First-principles data

* ZrSiTe [P4/nmm, no. 129]: r²SCAN+rVV10 net magnetic moment 0.00 μB per atom
* Li2LaSb [Fm-3m]: PBEsol with the coupling to phonons Sommerfeld coefficient γ 6.47 mJ/(mol K²)
* NaInTe2 [Pna21, no. 33]: r²SCAN+rVV10 net magnetic moment 0.00 μB per atom
* YIr3GaSi [Imma, no. 74]: DFT (r2SCAN) net magnetic moment 0.00 μB per atom
* NaSnN [P63mc, no. 186]: optB86b-vdW formation energy -0.20 eV per atom
* AgZn2GaTe4 [P-42m, no. 111]: r²SCAN+rVV10 mean electron effective mass 0.19 electron masses
* YCoO3 [Pnma]: r²SCAN, of the electrons alone, at long wavelengths refractive index 2.854, birefringence 0.093
* Mg2RuH6 [Fm-3m, no. 225]: full matrix elements in PBEsol, on HSE06's bands hole mobility from full matrix elements 0 cm²/(V s)
* La2TlH2 [I4/mmm, no. 139]: phonons alone in r²SCAN, at 300 K mean free path of electrons at 300 K in r2SCAN 4.9 nm
* SrHgC4 [P6/mmm, no. 191]: r²SCAN+rVV10, from the optical spectrum plasma energy of the free electrons 3.70 eV
* ZrTiN2 [R-3m, no. 166]: DFT (r2SCAN) net magnetic moment 0.00 μB per atom
* InTe [P63/mmc, no. 194]: r²SCAN+rVV10 density 5.60 g/cm³, energy above competing phases -40 meV/atom, cohesive energy 3.01 eV/atom [observed: InTe (tetragonal, I4/mcm): density = 6.29 g/cm³]
* ReIn3P2 [P-6m2, no. 187]: r²SCAN+rVV10 volume 20.9 Å³ per atom
* Ho7In [Fm-3m, no. 225]: DFT (r2SCAN) volume 29.9 Å³ per atom
* LiInI4 [I-4, no. 82]: DFT (LDA) volume 36.5 Å³ per atom [observed: LiInI4 (P21/c): volume = 40.04 Å³/atom (diffraction)]
* In11Ta4F24 [P-1, no. 2], wavelength: 633, thickness: 10: r²SCAN+rVV10 least plasma energy over polarisations 0.00 eV, ratio of the second-greatest to the greatest of the three principal plasma energies 0.63, width of the clear window above the lowest plasmon 0.16 eV, reflectance at 633 nm 51 %, plasmonic quality −ε1/ε2 at 633 nm 0.09, lightness L* 78
* CsNa2Sb [Pmmn]: DFT (r2SCAN) least direct gap in r2SCAN, from whose bands the model starts 0.94 eV
* Mg2BiBr [R-3m, no. 166]: DFT (r2SCAN) net magnetic moment 0.00 μB per atom
* Rb2Pd3PtO6 [R-3m]: DFT (r2SCAN) highest vibration at Γ, without the longitudinal shift 586 cm⁻¹, share of the strongest infrared line in the strength of all 40 %, strength of the strongest infrared line 1840 km/mol per formula unit, strength per volume of all the infrared lines 21.65 km/mol per Å³
* Sc2Zr3Si3 [P63/mcm, no. 193]: r²SCAN, from the Fermi surface mean plasma frequency 2.10 eV
* HfHg [P4/nmm, no. 129]: isotropic Eliashberg theory in PBEsol superconducting temperature by isotropic Eliashberg theory 3.9 K
* CaSbIO7 [Imma, no. 74]: r²SCAN+rVV10 net magnetic moment 0.00 μB per atom
* ZnAl2Se4 [I-4], temperature: 300, bands: hse06, carriers: holes, doping: 19: derived from HSE06 and from r²SCAN's bands fitted to HSE06's (with spin-orbit coupling) theoretical band gap with spin-orbit coupling 3.17 eV [observed: band gap = 3.52 eV (13 K, optical energy gap)]
* BaCaSiO4 [P3m1, no. 156]: DFT (r2SCAN) density 4.39 g/cm³, energy above competing phases 47 meV/atom, cohesive energy 6.13 eV/atom
* Ti2N2Se [Immm, no. 71]: r²SCAN+rVV10 volume 14.6 Å³ per atom
* ThGeS [I4/mmm, no. 139]: DFT (r2SCAN) width of the hyperbolic range of photon energy 0.82 eV, chroma C* 0.00, lightness L* 68, redness a* 0.00, yellowness b* 0.00, least plasma energy over polarisations 1.24 eV
* CaPt2Si2 [I4/mmm, no. 139], wavelength: 633, thickness: 10: DFT (PBEsol) mean absorption of a small sphere in water from 700 to 1350 nm 5.5 μm² per μm³, mean ε2 of the transitions between bands from 800 to 2500 nm 34.9
* ZrAs2 [P4/nmm, no. 129]: phonons alone in r²SCAN, at 300 K mean free path of electrons at 300 K in r2SCAN 7.0 nm
* Ag2Te3 [C2/c, no. 15]: r²SCAN+rVV10 formation energy -0.01 eV per atom
* SnB2O3F2 [P3, no. 143]: r²SCAN+rVV10 theoretical least direct gap 5.19 eV
* Cs3Au3Bi2 [R-3m, no. 166]: r²SCAN+rVV10 formation energy -0.45 eV per atom
* CaPd2In [Fm-3m]: DFT (r2SCAN) share of sunlight that a flat surface absorbs 29 %, plasmonic quality −ε1/ε2 at 633 nm 1.15, reflectance at 633 nm 67 %, transmittance of daylight through a film 10 nm thick 51 %